LiSbF6 (R-3) / r2SCAN (remark: doubtful) / lattice constant a 5.085 Å [experiment: a = 5.18, c = 13.6 Å (single crystal, single-crystal XRD)]